DFT results

According to PBEsol, In2AlAs3 (Imm2) has a ΔH_f of -0.3 eV atom⁻¹.
At the rSCAN level, Ag2Nb3S6Te (#38) ((001) plane strained biaxially by +3%) shows a near-Fermi-level density of states (DOS, window half-width ≈ 0.4 eV) of 0.376 states/eV per atom.
Experimentally, YAu (Pm-3m) has a volume of 22.54 Å³/atom (diffraction). At the PBE level, B2 YAu shows a V/N of 23 Å^3/atom.
According to HSE06@PBE, a sheet of PbO (+1% biaxial strain in its plane) has a computed lowest direct band-gap energy E_dir of 3.939 eV.
According to r2SCAN, TiTa2NbO8 (#71) ([100] axis strained uniaxially by +1%) has a maximum first-shell Nb–neighbour separation r_max of 2.056 Å and an average transverse strain of -0.357 %.
At the PET-OMAD-S+D3(BJ) (machine-learned potential) level, ZrPCl (#156) ((0001) plane strained biaxially by +2.4%) (remark: without LO-TO splitting) shows a maximum zone-center phonon frequency (no LO-TO splitting) of 339 cm^-1.
According to PBEsol, InGaAlN3 (#36) ((010) plane strained biaxially by +0.5%) has an energy difference ΔE with respect to the unstrained lattice of 0.558 meV per atom and a mean in-plane stress (negative in compression) of 1.585 GPa.
When Ag2HgI4 (I-4) is measured, the band gap is 2.45 eV (nanostructure, diffuse reflectance). At the HSE06@PBE level, silver mercuric iodide (Ag2HgI4) (#82) (+2.4% equibiaxial strain in (001), other strain components zero) shows a computed band gap of 2.2 eV.
At the SCAN level, NaGeI3 (#11) (remark: doubtful: it includes the strain energy of another functional's geometry) shows a ΔH_f of -0.8 eV atom⁻¹.
At the PBEsol level, TiNbCo4Al2 (#115) shows a computed band gap of 0.0 eV.
At the HSE03 level, hafnium(IV) silicate (HfSiO4) (#186) shows a computed lowest direct band-gap energy E_dir of 6.055 eV.
According to SevenNet-0+D3(BJ) (machine-learned potential), W4Se5Te3 (P3m1) has a compression modulus of 55 GPa.